Calculated properties

orthorhombic PbVO3Cl (space group Pnma), neutral lead self-interstitial, 48-atom supercell; DD-RSH-CAM (remark: doubtful); calculated widest band gap in the vicinity of the Fermi level 3.723 eV [experiment: undoped PbVO3Cl (Pnma): band gap 2.25 eV (powder, diffuse reflectance)]
orthorhombic K2TaNbO6 (space group Imm2), neutral oxygen vacancy (site 1 of 3), 30-atom supercell; HSE06 (remark: doubtful: the moment doesn't fit the electron count, so bands are partly filled on this k-mesh); calculated widest band gap in the vicinity of the Fermi level 2.864 eV; calculated ε(lowest unoccupied) − ε(highest occupied) 0.000 eV; total spin moment m_s of the cell 1.75 μ_B; maximum spin magnetic moment on a single atom 0.191 μ_B [experiment: undoped KTa0.5Nb0.5O3 (alloy): band gap 3.6 eV]
orthorhombic AgCNS, zinc incorporated on the silver sublattice, 1 out of 8; vdW-DF3-opt2; calculated widest band gap in the vicinity of the Fermi level 1.665 eV; calculated ε(lowest unoccupied) − ε(highest occupied) 0.000 eV [experiment: AgCNS (C2/c): band gap 3.4 eV (powder, nanostructure, diffuse reflectance)]
TiO2(B) (space group C2/m), As substituting for O (site 2 of 4), 1 in 24; HSE06; calculated widest band gap in the vicinity of the Fermi level 2.199 eV; calculated ε(lowest unoccupied) − ε(highest occupied) 1.478 eV; total spin moment m_s of the cell 1 μ_B; maximum spin magnetic moment on a single atom 0.670 μ_B [experiment: TiO2 (TiO2 (B), C2/m): band gap 3.0 eV (n-type)]
monoclinic SrTi2O5 (space group C2), neutral titanium vacancy (site 3 of 3), 48-atom supercell; B3LYP; calculated widest band gap in the vicinity of the Fermi level 2.526 eV; calculated ε(lowest unoccupied) − ε(highest occupied) 2.526 eV; total spin moment m_s of the cell 2 μ_B; maximum spin magnetic moment on a single atom 0.881 μ_B
trigonal In2Al6P5As3 (space group P3m1); DD-RSH-CAM; calculated widest band gap in the vicinity of the Fermi level 1.589 eV; calculated ε(lowest unoccupied) − ε(highest occupied) 1.589 eV
orthorhombic Y2SSe2 (space group Cmcm), neutral sulfur vacancy, 30-atom supercell; HSE06 (remark: doubtful: the moment doesn't fit the electron count, so bands are partly filled on this k-mesh); calculated widest band gap in the vicinity of the Fermi level 0.561 eV; calculated ε(lowest unoccupied) − ε(highest occupied) 0.000 eV; total spin moment m_s of the cell 0.750 μ_B; maximum spin magnetic moment on a single atom 0.064 μ_B
PtGeTe (space group Pca21), neutral Te vacancy, 24-atom cell; HISS; calculated widest band gap in the vicinity of the Fermi level 0.391 eV; calculated ε(lowest unoccupied) − ε(highest occupied) 0.391 eV